DFT results

- delafossite LaCuO₂ [No. 166]: DFT-PBE highest phonon at Γ with LO-TO splitting 666 cm⁻¹
- BaCrO4 [Pnma]: HSEsol volume 14.9 Å³ per atom [observed: volume = 15.38 Å³/atom (diffraction)]
- Li3NiCoMnO6 [C2]: DFT-PBEsol (remark: without LO-TO splitting) top optical phonon 578 cm⁻¹
- zvyagintsevite (Pd₃Pb): r2SCAN+rVV10, corrected for spin-orbit coupling energy of formation -0.31 eV per atom [observed: formation enthalpy = -118.4 kJ/mol (high-temperature direct synthesis calorimetry)]
- Ni31Si12 [P321]: DFT-r2SCAN volume 10.6 Å³ per atom [observed: volume = 11.01 Å³/atom (diffraction)]
- antifluorite Na₂Se [No. 225], at the r2SCAN+rVV10 geometry: PBE0 computed least direct gap 3.69 eV
- EuBiW2O9 [Pnma]: RPBE lattice constant a 33.393 Å, lattice constant b 5.795 Å, lattice constant c 4.099 Å [observed: a = 32.295, b = 5.652, c = 3.985 Å (293 K, diffraction, on the paper's own axes)]
- As1 Fe2 [No. 129]: HSE06+D3 energy of formation -0.13 eV per atom